Computed values

When the (100) facet of chromium tantalate (Pmn2_1) (4.5 Å slab) is calculated with GGA-PBEsol, the avg. NN distance r_NN is 1.822 angstrom, the film thickness t from the outermost nuclear positions is 5.894 angstrom and the closest atom–atom distance is 1.734 angstrom. When a F atom occupying an O lattice site (F_{O}) (next to 2 Ge) in GeN2OSi (Cm) (on 1 of 6 sublattice sites) is calculated with SevenNet-l3i5 (machine-learned potential), the energy of substitution is 0.6 eV. We ran r²SCAN+D3(BJ) on GeSSe (P3m1) and found that its effective mass of electrons is 0.38 mₑ. We ran r²SCAN+D3(BJ) on a sheet of SnO2 (P63mc) (3 layers) (remark: doubtful) and found that its ionization potential is 8.7 eV. As measured, SnO2 (P42/mnm) has an ionisation energy of 7.9 eV. We ran HSE on a Ge atom occupying a Ga lattice site (Ge_{Ga}) in a sheet of gallium(II) sulfide (on 1 of 18 sublattice sites) and found that its ionization potential is 4.3 eV. When AsIn4Sb3 (P-43m) is calculated with GGA-PBE (remark: doubtful: the k-mesh, or the interpolation on it, may be too coarse), the VRH shear modulus G is 14.56 GPa, the E_Hill is 38.88 GPa, the ν_H is 0.335, the empirically predicted hardness H_V is 2.199 GPa, the aggregate compressional wave velocity V_P is 3.319 km s⁻¹ and the speed of sound (shear waves, polycrystal) is 1.653 km s⁻¹. We ran HSE on a neutral La vacancy (V_{La}) in lanthanum yttrium oxide (P3m1) (30 atoms per supercell) and found that its calculated largest spacing between adjacent energy levels near the Fermi level is 4.985 eV, its calculated HOMO-LUMO energy gap ΔE_HL is 0.215 eV, its total magnetization of the cell is 3 μB and its largest atomic spin magnetic moment is 0.313 μB. When Hf3Mg2O8 (P6_3mc) is calculated with DFT-LDA (remark: doubtful: it includes the strain energy of another functional's geometry), the ΔE_f is -3.5 eV per atom. When the (11-20) surface of Li2BiNbO6 (R-3) (5.3 Å film) is calculated with r²SCAN, the electron affinity is 5.4 eV. We ran GGA-PBE on a neutral interstitial H atom (H_{i}) in F8HfNa3 (Cmcm) (supercell size: 24 atoms, reference: pure elements) and found that its energy of formation is -3.8 eV. When a 2D slab of MoSe4Zr (Cm) (thickness of 2 layers) is calculated with GGA-PBE, the E_vac − E_F is 5.7 eV. We ran DFT-LDA on the (010) facet of double perovskite La2MgO6Ti (11.1 Å slab) (remark: doubtful: it includes the strain energy of another functional's geometry) and found that its γ_surf is 1.4 J/m2. We ran r²SCAN on Ba2CdO2Se2Zn (Pm) and found that its atomic volume is 24 Å³ per atom. We ran DFT-LDA on niobium disulphide (P6_3/mmc) (remark: doubtful) and found that its average DOS within approximately ±0.4 eV of the Fermi level is 0.677 states/eV per atom. When the (001) facet of GeNi2Si (P2_1/m) (11.5 Å slab) is calculated with PET-OMat-S (machine-learned potential), the γ_surf is 1.2 J/m2. When the (111) surface of L12 Fe3Pt (Pm-3m) (6.4 Å film) is calculated with PET-OMat-S (machine-learned potential), the γ_surf is 2.0 J/m2. When a 2D slab of Ge2SSe (P2_1/m) (1-layer) is calculated with DFT-LDA (remark: doubtful: it includes the strain energy of another functional's geometry), the ΔE_f is -0.2 eV per atom. We ran MACE-MPA-0+D3(BJ) (machine-learned potential) on Li3Al2GaS6 (C2) and found that its bulk elastic modulus is 27 GPa. We ran optB88-vdW on the (11-20) surface of InGaN2 (R-3m) (7.8 Å film) and found that its E_vac − E_F is 4.8 eV. We ran revPBE+D3(BJ) on the (100) surface of InBAlAs3 (Imm2) (9.6 Å film) (remark: doubtful: it includes the strain energy of another functional's geometry) and found that its γ_surf is 0.9 J/m2. We ran MACE-MPA-0 (machine-learned potential) on the (010) facet of AlGaLi2O4 (C2/m) (4.3 Å slab) and found that its γ_surf is 1.8 J/m2. We ran HSE03 on a Sb atom occupying a Mo lattice site (Sb_{Mo}) in MoS2Se2W (P-6m2) (on 1 of 4 sublattice sites) and found that its calculated largest spacing between adjacent energy levels near the Fermi level is 0.220 eV and its calculated HOMO-LUMO energy gap ΔE_HL is 0.000 eV. Measurements on MoS2Se2W (alloy, P63/mmc) find an optical gap of 1.74 eV (nanostructure, UV-Vis absorbance). We ran revPBE on AuCuSn (I4/mmm) (remark: doubtful: it includes the strain energy of another functional's geometry) and found that its ΔE_f is -0.1 eV per atom. When a neutral interstitial N atom (N_{i}) in Pd4Y3 (R-3) (28 atoms per supercell) is calculated with r²SCAN, the largest displacement magnitude among host-lattice atoms is 0.196 angstrom. We ran HSE06@PBE on a neutral Ga antisite on the Al site (Ga_{Al}) (site 2 of 4) in AlGaN2 (Pm) (32 atoms per supercell) and found that its calculated HOMO-LUMO energy gap ΔE_HL is 4.207 eV. When the (010) facet of nickel diantimonide (Pnnm) (15.9 Å slab) is calculated with r²SCAN, the calculated band gap is 0.0 eV. When CoOPtSe (R3m) is calculated with PET-OMAD-S (machine-learned potential), the softest optical mode frequency at q = 0 (negative if unstable) is 168.7 cm⁻¹. When a neutral Se antisite on the Te site (Se_{Te}) (next to 3 Mo) in MoSe2Te2W (P3m1) (supercell size: 24 atoms, reference: pure elements) is calculated with rev-vdW-DF2, the energy of formation is -0.7 eV. We ran WC on CsCl-type AgGd and found that its magnetic moment per atom is 3.6 μB per atom. We ran AM05 on Ag3AsCa3P2 (P-62m) and found that its θ_D from elastic constants is 355.5 K. We ran optB86b-vdW on the (11-20) surface of WSiC2 (P3m1) (6.2 Å film) and found that its electron affinity is 4.7 eV. We ran PBE+D3(BJ) on a 2D slab of rhombohedral antimony triiodide (1-layer) and found that its avg. NN distance r_NN is 3.035 angstrom, its height difference Δz between the highest and lowest atoms is 3.579 angstrom and its unit cell dimension a is 7.405 angstrom.